First-principles data

Cd7S5Se2 (space group R3m) (+2% uniaxial strain along [1-100]) was studied in PBEsol, where its electron effective mass equals 0.09 m_e.
Within PET-OMat-S (machine-learned potential), cubic Li2AgAl (space group Fm-3m) (remark: without LO-TO splitting) is found to have a highest zone-center phonon of 383 cm-1.
rhombohedral Li2NiTi3O8 (space group R3) was studied in PBE+U, where its formation energy equals -2.92 eV/atom.
WMoN2 (space group P-3m1) was studied in PBEsol (remark: without LO-TO splitting), where its highest zone-center phonon equals 629 cm-1.
Within HSE06, stannite Cu2ZnGeS4 (space group I-42m) is found to have a computed band gap of 1.32 eV. Measurements on Cu2ZnGeS4 (I-42m) find a band gap of 2.25 eV (stannite, 300 K, direct).
rhombohedral Na6PBi (space group R-3m) was studied in mBJ, where its computed smallest direct gap equals 1.180 eV.
Within PBE, cubic ScAg2Al (space group Fm-3m) is found to have a density of states within about 0.2 eV of the Fermi level of 0.407 states/eV per atom, a mean Fermi velocity of 5.992 10⁵ m/s, a Drude plasma energy (mean over directions) of 4.738 eV and a resistivity times mean free path, ρλ (mean over directions) of 13.85 10⁻¹⁶ Ω m².
Within r2SCAN+rVV10, tetragonal CaPb (space group P4/mmm) is found to have a density of states within about 0.4 eV of the Fermi level of 0.369 states/eV per atom.
Within PBEsol, tetragonal Na2CuBiF6 (space group P4/mmm) is found to have a density of 4.115 g/cm³, a mean distance to the nearest neighbour of 2.284 Å, a lattice constant a of 4.394 Å, a lattice constant c of 9.038 Å and a mean distance from the Na site to its 4 nearest neighbours of 2.578 Å.
Within r2SCAN+D3(BJ), monoclinic ZnC2S4 (space group P2_1/c) (-0.5% uniaxial strain along [001]) is found to have an energy relative to the unstrained cell of 0.049 meV/atom and a uniaxial stress, positive in tension of -0.143 GPa.
Within r2SCAN, trigonal titanium orthosilicate (space group P321) (remark: doubtful: it includes the strain energy of another functional's geometry) is found to have a formation energy of -3.11 eV/atom.
Within r2SCAN, Fe2CoPd (space group P4/mmm) is found to have a density of states within about 0.2 eV of the Fermi level of 0.801 states/eV per atom, a mean Fermi velocity of 4.097 10⁵ m/s, a spin polarisation near the Fermi level of -67.42 % and a largest spin moment on one atom of 3.016 μB.
monoclinic Si4Ge3Sn (space group Pm) (+2% biaxial strain in the (001) plane, other dimensions held) was studied in PBEsol (remark: doubtful), where its energy relative to the unstrained cell equals 9.802 meV/atom.
tetragonal LiLaV2O7 (space group I-4m2) (+1% uniaxial strain along [110]) was studied in r2SCAN, where its energy relative to the unstrained cell equals 0.931 meV/atom and its uniaxial stress, positive in tension equals 2.067 GPa.
Within PBE+D3(BJ), trigonal Al2B4N5As (space group P3m1) (at 1.5 GPa) is found to have a lattice constant a of 2.586 Å, a lattice constant c of 21.29 Å, a density of 3.262 g/cm³, a mean distance to the nearest neighbour of 1.680 Å, a shortest distance from Al to its first shell of neighbours of 1.826 Å and a longest distance from Al to its first shell of neighbours of 2.271 Å.
Within vdW-DF2, orthorhombic ditantalum pentoxide (space group Pmmn) is found to have a volume of 14.6 Å³/atom. In the lab, Ta2O5 (Pmmm) shows a volume of 12.73 Å³/atom (diffraction).